Simulation summary

A neutral antimony vacancy defect in a sheet of MgSb$_2$F$_8$ (cell size N$_{atoms}$ = 33) was studied in r2SCAN, where its ionization potential equals 7.7 eV.

The (0 0 1) surface plane of Y$_2$Te$_3$ (yttrium(III) telluride) (space group No. 70) (12.9-Å-thick slab) was studied in HISS, where its ionization potential equals 5.7 eV.

the (1 0 0) CdHg$_2$SSe$_2$ surface (space group No. 36) (19.2-Å-thick slab) was studied in PBEsol, where its ionization potential equals 5.5 eV.

the (0 1 0) BaAuSbTe$_3$ surface (space group No. 11) (11.1-Å-thick slab) was studied in PBEsol, where its ionization potential equals 4.4 eV.

Within rVV10, an atomically thin sheet of MoTe$_2$ (molybdenum ditelluride) (space group No. 187) (4 ML) is found to have an ionization potential of 4.9 eV. In experiments on MoTe2 (P63/mmc), the ionisation energy is 4.9 eV ((0001) face, photoemission).

Within PBEsol, a slab cut parallel to the (001) plane of Ba$_2$CuP$_2$O$_8$ (ca. 13 Å thick, outermost oxygen exchanged for sulfur) is found to have an ionization potential of 6.4 eV.

Within PBEsol+D3(BJ), the (11$\bar{2}$0) Cd$_2$Hg$_2$STe$_3$ surface (space group No. 160) (4.5-Å-thick slab) is found to have an ionization potential of 5.3 eV.

Within PBEsol, the (0 1 0) surface plane of CdTe (cadmium telluride) (space group No. 62) (9.5-Å-thick slab) is found to have an ionization potential of 5.1 eV. Experiment gives CdTe (F-43m) an ionisation energy of 5.7 eV.

The (10$\bar{1}$1) surface plane of CaSnO$_3$ (calcium stannate) (space group No. 148) (4.5-Å-thick slab) was studied in r2SCAN, where its ionization potential equals 4.8 eV. As measured, CaSnO3 (Pnma) has an ionisation energy of 8.305 eV (film, 12 nm, in situ UPS).

the (0 0 1) barite-type TlO$_4$Cl surface (11.2-Å-thick slab) was studied in HSE06, where its ionization potential equals 8.4 eV.

the (0 1 0) RbKSe$_5$ surface (space group No. 8) (12.6-Å-thick slab) was studied in HLE16 (remark: doubtful: the cells may differ in a second way, such as a distortion that only some of them made, so their differences needn't come from the stated change), where its ionization potential equals 5.5 eV.

Within HSE06, the (001) surface of Cs2PaF7 (space group C2/c) (7.0 Å film) is found to have an ionization potential of 9.1 eV.

the (11$\bar{2}$0) YScCSe surface (space group No. 186) (5.4-Å-thick slab) was studied in r2SCAN, where its ionization potential equals 3.9 eV.

Within HSE06+D3, an atomically thin sheet of In$_2$Ga$_2$S$_3$Se (space group No. 8) (2 ML) (remark: doubtful) is found to have an ionization potential of 6.5 eV.

Within HSE06, the (11-20) surface of CoCuO3 (space group R-3) (9.7 Å film) (remark: doubtful) is found to have an ionization potential of 6.9 eV.

Within PBEsol, the (010) surface of Co2P2O7 (space group P21/c) (14.5 Å film) (remark: not the ground state) is found to have an ionization potential of 5.6 eV.